{"compound": "rhombohedral ordered MgSe0.4Te0.6", "space_group": "R3m, rhombohedral", "method": "r2SCAN", "average volume per atom [A^3/atom]": 30.6}
{"compound": "cubic Cr3InN", "space_group": "Pm-3m, cubic", "method": "r2SCAN", "average DOS within approximately ±0.2 eV of the Fermi level [states/eV per atom]": 0.985}
{"compound": "Zn4S2SeTe", "space_group": "P3m1", "system": "P3m1 order with 30% unlike pairs", "method": "PBEsol", "average volume per atom [A^3/atom]": 22.0}
{"compound": "MoNiP2", "space_group": "P-3m1", "system": "-1.6% biaxial strain in the (0001) plane", "method": "MACE-MPA-0 (machine-learned potential)", "average volume per atom [A^3/atom]": 13.1}
{"compound": "trigonal WSiC2", "space_group": "P3m1, trigonal", "method": "PET-OMat-S (machine-learned potential)", "average volume per atom [A^3/atom]": 11.7}
{"compound": "fluorite-type SnO2", "space_group": "Fm-3m, cubic", "expt.": "SnO2 (P42/mnm): volume = 11.92 Å³/atom (diffraction)", "method": "PBEsol", "average volume per atom [A^3/atom]": 11.0}
{"compound": "galena (PbS)", "system": "under uniaxial strain of +2.4% in the [001] direction", "expt.": "unstrained PbS (halite, Fm-3m): electron mass = 0.16 m_e (density-of-states)", "method": "PW91", "conduction-band effective mass [m_e]": 0.16}
{"compound": "Heusler FeCo2In", "system": "+2% strain along the [111] axis, no transverse cell relaxation", "method": "PBEsol", "remark": "doubtful", "average DOS within approximately ±0.2 eV of the Fermi level [states/eV per atom]": 0.352, "spin polarization near the Fermi level [%]": 19.75}